First-principles data

At the hybrid DFT (HSE06) level, PbLa6O4(PO4)4 (space group P-1) shows an average volume per atom of 14.2 Å³/atom.
According to DFT (r2SCAN), CsMg4Ga5Te12 (space group P1) has an average volume per atom of 34.0 Å³/atom.
At the HSEsol level, triclinic Ni<sub>8</sub>OSe<sub>15</sub> (space group P1) shows an average volume per atom of 17.9 Å³/atom.
According to r2SCAN+rVV10, Al2Te2Se (space group Cmc21) has an average volume per atom of 29.6 Å³/atom.
According to DFT (r2SCAN), trigonal Ti<sub>2</sub>NbAu<sub>2</sub>B<sub>4</sub> (space group P-3m1) has an average volume per atom of 11.8 Å³/atom.
According to DFT (r2SCAN), ErRu2H5 (space group Cmmm) has an average volume per atom of 8.9 Å³/atom.
According to DFT (r2SCAN), tetragonal Ca<sub>2</sub>MgPt<sub>7</sub>P<sub>3</sub> (space group I-4m2) has an average volume per atom of 16.8 Å³/atom.
At the DFT (r2SCAN) level, tetragonal Ti<sub>5</sub>Au<sub>4</sub> (space group I4/mmm) shows an average volume per atom of 17.0 Å³/atom.
According to DFT (r2SCAN), orthorhombic Mg<sub>2</sub>CdS<sub>3</sub> (space group Cmc2<sub>1</sub>) has an average volume per atom of 23.5 Å³/atom.
At the DFT (r2SCAN) level, CdPtO2(OH)2 (space group C2/m) shows an average volume per atom of 10.7 Å³/atom.
At the DFT (r2SCAN) level, tetragonal Y<sub>4</sub>Te<sub>4</sub>I (space group I4/m) shows an average volume per atom of 32.0 Å³/atom.
At the r2SCAN+rVV10 level, cubic BiTe (space group Fm-3m) shows an average volume per atom of 33.2 Å³/atom. When it is measured, the volume is 33.85 Å³/atom (diffraction).
At the DFT (r2SCAN) level, BeZnGe2As4 (space group P-42c) shows an average volume per atom of 21.2 Å³/atom.
According to r2SCAN+rVV10, tetragonal ThZnSbN (space group P4/nmm) has an average volume per atom of 20.8 Å³/atom.
According to DFT (r2SCAN), NdCo9Si4 (space group I4/mcm) has an average volume per atom of 12.2 Å³/atom.
According to DFT (r2SCAN), NaMgZnAlTe4 (space group I-4) has an average volume per atom of 32.6 Å³/atom.